With r2SCAN+rVV10, we obtain for the (010) surface of lanthanum gallium telluride LaGaTe2 (space group Cmcm) a work function of 4.3 eV.

With DD-r2SCANH with spin-orbit coupling, we obtain for GeC6As2H18Cl4 (space group P21/c) an excess of the least direct gap over the band gap by DD-r2SCANH of 0.08 eV.

Measurements on SrGeO3 (triclinic, P-1) find a density of 4.47 g/cm³ (direct density measurement). Calculations on SrGeO3 (space group P21/c) with r2SCAN+rVV10 yield a density of 4.74 g/cm³, an energy above competing phases of 20 meV/atom and a cohesive energy of 5.46 eV/atom.

With r2SCAN+D4, we obtain for Nb5S4 (space group I4/m) an elongation of the equilibrium shape of 1.29, a flatness of the equilibrium shape of 1, a share of the equilibrium shape on its main form of face of 42 %, a mean surface energy of the equilibrium shape of 1.24 J/m², a formation energy of a 5 nm particle of -0.877 eV per atom and a sphericity of the equilibrium shape of 0.92.

With hybrid DFT (HSE06), we obtain for the barium magnesium indium oxide BaMg2In6O12 (space group P-6) a net moment of 0.0 μB/atom.

With DFT (r2SCAN), we obtain for the Mg4GeN4(111) surface (space group P-1) a surface energy of 1.4 J/m2.

When Ga2Te3 (sphalerite, F-43m) is measured, the band gap is 1.35 eV (298 K). With QSGW with the vertex, we obtain for the gallium telluride Ga2Te3 (space group Cc) a band gap by QSGW with the vertex of 1.67 eV and a least direct gap by QSGW with the vertex of 1.88 eV.

With DFT (r2SCAN), we obtain for FeAl6Si2 (space group P-62m) a bulk modulus of 102 GPa.

Calculations on the ZnGaPS(01-18) surface (space group R3m) with DFT (r2SCAN) yield a surface energy of 0.7 J/m2.

Calculations on AgSc5S8 (space group F-43m) with G0W0 with spin-orbit coupling yield a calculated band gap of 2.8 eV.

Calculations on the (131) surface of Bi2TeO6 (space group Cmce) with band alignment in G0W0 (on r2SCAN's bands) (remark: about 1.7 eV less on a face of like energy; the crystal distorts in a learned potential) yield an ionisation energy by G0W0 of 7.89 eV, an electron affinity by G0W0 of 4.65 eV and a margin for making oxygen at pH 7 by G0W0 of 2.64 eV.

With r2SCAN0, we obtain for Y8MoSi7O28 (space group Cm) an energy of formation of -3.5 eV/atom.

With DFT (r2SCAN), we obtain for the sodium yttrium telluride NaYTe4 (space group P4/nbm) a density of 5.50 g/cm³, an energy above competing phases of 38 meV/atom and a cohesive energy of 3.40 eV/atom.

Calculations on Ag4Zn7In4SbTe16 (space group I-4) with HSEsol yield an energy of formation of -0.4 eV/atom.

As measured, Cu2CdGeS4 (orthorhombic wurtzite-like, Pmn21) has a band gap of 2.05 eV (quoted from earlier experiment). With DFT (r2SCAN), we obtain for stannite Cu2CdGeS4 a calculated band gap of 0.8 eV.

Calculations on the (0001) surface of strontium nickel oxide SrNi4O8 (space group R-3m) with r2SCAN+U yield a surface energy of 0.8 J/m2.

With r2SCAN+rVV10, we obtain for the magnesium cadmium telluride MgCd2Te3 (space group I-4m2) a bulk modulus of 41 GPa.

Calculations on the titanium nitride Ti8N5 (space group P-4m2) with DFT (PBEsol) yield a net moment of 0.0 μB/atom.

Calculations on the gallium aluminum oxide Ga2Al4O9 (space group P-3c1) with hybrid DFT (HSE06) yield a calculated least direct gap of 6.74 eV.

When In2O3 (cubic, Ia-3) is measured, the band gap is 2.8 eV (direct). With hybrid DFT (HSE06), we obtain for In2O3 (space group Pnma) a calculated least direct gap of 1.74 eV.

With DFT (r2SCAN), we obtain for the tungsten oxide W64O (space group I-4m2) (spin-unpolarized) a calculated band gap of 0.0 eV.

Calculations on the bismuth copper oxide BiCuO2 (space group P21/m) with r2SCAN+rVV10 yield a binding energy of a hydrogen-like acceptor of 79.1 meV, an orbital radius of a hydrogen-like acceptor of 4.3 Å, a binding energy of a hydrogen-like donor of 15.7 meV, an orbital radius of a hydrogen-like donor of 21.2 Å and a static permittivity that screens a point charge of 22.0.

With DFT (r2SCAN), we obtain for Cu4Ge (space group I4/m) a shear modulus of 48 GPa and a Young's modulus of 130 GPa.

When Cu2ZnSiSe4 (orthorhombic wurtz-stannite, Pmn21) is measured, the density is 5.22 g/cm³ (observed). When Cu2ZnSiSe4 (orthorhombic, wurtzite-derived, Pmn21) is measured, the band gap is 2.2 eV. When Cu2ZnSiSe4 (wurtz-stannite, Pmn21) is measured, the smallest direct gap is 2.35 eV (300 K). Calculations on kesterite-type Cu2ZnSiSe4 with HSE06+D3 yield a calculated least direct gap of 2.16 eV, a calculated band gap with spin-orbit coupling of 2.09 eV, a density of 5.42 g/cm³ and an energy above competing phases of -18 meV/atom.